Simulation summary

RbO (P-62m) | DFT (r2SCAN) | volume per atom: 21 A^3/atom
In<sub>3</sub>Al<sub>2</sub>As<sub>2</sub>Sb<sub>3</sub> (Imm2) | DFT (PBE) | volume per atom: 31 A^3/atom
CrB-type HfAl, at 5 GPa | DFT (r2SCAN) | volume per atom: 18 A^3/atom
Zn2SnGeN4 (Pc), -0.75% uniaxial strain along [001] | DFT (PBE) | volume per atom: 13 A^3/atom
BaSrHfTiO<sub>6</sub> (F-43m), at 10 GPa | DFT (PBEsol) | volume per atom: 13 A^3/atom
NbW2Mo (P4mm) | DFT (PBEsol) | volume per atom: 16 A^3/atom
CoF2 (P42/mnm) | RPBE (remark: not the ground state) | volume per atom: 13 A^3/atom [experiment: volume = 11.69 Å³/atom (diffraction)]
CuI2 (P42/nmc) | rVV10 | volume per atom: 33 A^3/atom
AlNbC2 (P63mc) | DFT (r2SCAN) | volume per atom: 13 A^3/atom
AgFe<sub>3</sub>F<sub>10</sub> (Cc) | PBE+U | volume per atom: 16 A^3/atom
PtPdSi<sub>2</sub> (Pmc2<sub>1</sub>) | SevenNet-0 (machine-learned potential) | volume per atom: 15 A^3/atom
Zr<sub>4</sub>CAs<sub>4</sub> (I4/mmm), at 0.5 GPa | DFT (PBEsol) | volume per atom: 26 A^3/atom
CoPtCu<sub>6</sub> (P-6m2), -0.75% biaxial strain parallel to (0001) | EAM (force field) | volume per atom: 12 A^3/atom
NbS2 (P-3m1) | DFT-LDA | volume per atom: 18 A^3/atom
GeScSbTe<sub>4</sub> (R3m), +0.8% biaxial strain parallel to (0001) | DFT-LDA | volume per atom: 29 A^3/atom
Ta<sub>2</sub>O<sub>5</sub> (ditantalum pentoxide) (Pbam) | MACE-MPA-0 (machine-learned potential) | volume per atom: 17 A^3/atom [experiment: Ta2O5 (Pmmm): volume = 12.73 Å³/atom (diffraction)]
WC-type vanadium(III) nitride, uniaxially strained by +2% along [1-100] | SevenNet-l3i5 (machine-learned potential) | volume per atom: 9 A^3/atom [experiment: unstrained VN (Fm-3m): volume = 8.82 Å³/atom (293 K, diffraction)]
In<sub>2</sub>O<sub>3</sub> (diindium trioxide) (Pnma) | SevenNet-l3i5 (machine-learned potential) | volume per atom: 13 A^3/atom [experiment: In2O3 (R-3c): volume = 12.61 Å³/atom (diffraction)]
CsCl-type TiCo | EAM (force field) | volume per atom: 14 A^3/atom
rhombohedral GeBiSbTe4 (R3m, no. 160) | DFT-LDA | volume per atom: 30 A^3/atom
Ag5PS4Cl2 (Amm2), +3% uniaxial strain along [001] | DFT (r2SCAN) | volume per atom: 22 A^3/atom [experiment: unstrained Ag5PS4Cl2 (Amm2): volume = 21.53 Å³/atom (diffraction)]
AgTe (Pnma), -2.4% biaxial strain parallel to (001) | PET-OMAD-S+D3(BJ) (machine-learned potential) (remark: doubtful: it relaxed to a cell whose proportions differ from the given one's by over 8%) | volume per atom: 23 A^3/atom [experiment: unstrained AgTe (Pnma): volume = 25.74 Å³/atom (diffraction)]
Ruddlesden–Popper Sr<sub>3</sub>Ti<sub>2</sub>O<sub>7</sub> (I4/mmm), -2% biaxial strain parallel to (001) | DFT (PBE) | volume per atom: 13 A^3/atom [experiment: unstrained Sr3Ti2O7 (I4/mmm): volume = 12.92 Å³/atom (diffraction)]
TiNbCN (Cm), -1.5% biaxial strain in the (001) plane | PET-MAD-S 1.6 (machine-learned potential) | volume per atom: 10 A^3/atom